First-principles data

[PBE] CoFe(112̄0) surface (P6̄m2, no. 187), 5.0 Å thick film: mean nearest-neighbour (NN) spacing = 2.396 angstrom, slab thickness between the outermost nuclei = 3.645 angstrom, minimum interatomic distance = 2.374 angstrom
[PBE] Pb4HfZr3S12 (Pm): mh* (harmonic average over directions) = 0.548 m₀
[PET-OMat-S (machine-learned potential)] Ag₃Pt(111) surface (Pm3̄m, no. 221), 9.3 Å thick film: E_surf = 0.91 J/m²
[r²SCAN] ordered Hf₀.₅Ti₀.₅C(101̄0) surface (R3̄m, no. 166), 4.6 Å thick film: work function Φ = 3.66 eV
[PET-OMAD-S (machine-learned potential)] PtSn₄ (Ccce, no. 68): formation energy = -0.33 eV per atom
[PBEsol] cubic aluminum nitride (F4̄3m, no. 216), neutral point defect Nᵢ, 32-atom supercell, Al-rich conditions: energy of formation = 8.17 eV
[PBE+D3(BJ)] CrMn₃O₈ (R3̄m, no. 166), 2D sheet, number of layers: 2: magnetic moment per atom = 0.92 μ_B/atom
[PBE] CaCuP (P6₃/mmc, no. 194), point defect Ni_{Cu}, on 1 of 8 sublattice sites: unit-cell edge length a = 4.013 angstrom, cell length c = 8.006 angstrom, doped-site bond distance d_avg, averaged over the 3 nearest neighbours = 2.271 angstrom, volume change per atom = -0.410 %
[PBEsol] LaNb₂O₈Y (C2, no. 5), neutral point defect Laᵢ, 24-atom supercell, elemental reference states: energy of formation = 3.35 eV
[LDA] manganese phosphorus trisulfide (C2/m, no. 12), neutral point defect V_{Mn}, 30-atom host supercell: total magnetic moment per cell = 3 Bohr magnetons, highest spin moment of any atom = 3.990 Bohr magnetons
[HSE06@PBE] monoclinic sodium azide: calculated band gap Eg = 5.21 eV
[PBEsol] fluorite-type cobalt disilicide(111) surface, 18.4 Å thick film: E_surf = 1.73 J/m²
[r²SCAN] Pb3ZrTi2O9 (Pm): calculated largest gap near EF = 2.404 eV, calculated energy of the lowest unoccupied state relative to the highest occupied state = 2.404 eV
[PBEsol] Ca2Sb (I4/mmm), (100) surface, 4.7 Å film: ionization energy = 2.79 eV
[PBEsol] TaNbC2 (P-6m2), (11-20) surface, 3.7 Å film: density of states N(E) averaged over approximately EF ± 0.2 eV = 0.308 states/eV per atom
[PBEsol] Zr2GeSiO8 (P2/m): average volume per atom = 10.7 A^3/atom
[PBEsol] Sn2GeSi (P3m1), (11-20) surface, 4.3 Å film, hydrogen-capped: ionization energy = 5.27 eV
[PBE+D3(BJ)] C₃Ge₂Si₅ (Cm, no. 8), neutral point defect Ge_{Si} (site 5 of 5), 30-atom supercell, elemental reference states (remark: doubtful: it includes the strain energy of another functional's geometry): energy of formation = 0.54 eV
[PET-MAD-S 1.6 (machine-learned potential)] Ag₂CdLi (Fm3̄m, no. 225): formation energy = -0.16 eV per atom
[r²SCAN] ordered InAs₀.₅P₀.₅ (P3m1, no. 156): unit-cell edge length a = 4.237 angstrom, cell length c = 6.966 angstrom
[PBEsol] 2H-aluminium phosphide(112̄0) surface, 13.5 Å thick film: ionization energy = 5.74 eV
[LDA] GePd₃Si₃Ti (Pm, no. 6): density of states N(E) averaged over approximately EF ± 0.4 eV = 0.487 states/eV per atom
[PBEsol] Cu₂O₆WZr (R3̄, no. 148): CBM effective mass = 0.53 m₀
[PET-OMat-S (machine-learned potential)] AsBi₃Ni₄P₄ (P1, no. 1): average volume per atom = 17.6 A^3/atom
[PBE0@PBE] α-germanium monotelluride(112̄0) surface (R3m, no. 160), 6.2 Å thick film: electron affinity = 3.92 eV [observed: GeTe (R3m): electron affinity 4.2 eV (2e+20 carriers per cm³, from Al-Al2O3-GeTe junction, tunnelling)]
[r²SCAN] LaMnSi (P4/nmm, no. 129): calculated band gap Eg = 0.00 eV
[r²SCAN] Co₃Ga(0001) surface (P6₃/mmc, no. 194), 6.1 Å thick film: density of states N(E) averaged over approximately EF ± 0.2 eV = 0.666 states/eV per atom, spin polarization ratio near the Fermi energy = -52.66 %, highest spin moment of any atom = 1.839 Bohr magnetons
[PBEsol] NaLaZnCd3P4 (Pm): formation energy = -0.50 eV per atom
[PBE] indium(III) nitride (F4̄3m, no. 216): average volume per atom = 16.1 A^3/atom [observed: InN (P63mc): volume 15.39 Å³/atom (diffraction)]
[PBEsol] NiAg2Cu2Al5 (Cm), (010) surface, 8.2 Å film: E_surf = 1.43 J/m²
[MACE-MPA-0 (machine-learned potential)] AsGaNiPd (Pmn2₁, no. 31): average volume per atom = 15.3 A^3/atom
[r2SCAN+D3(BJ)-ATM] antifluorite potassium monoxide(110) surface, 11.2 Å thick film: E_surf = 0.49 J/m²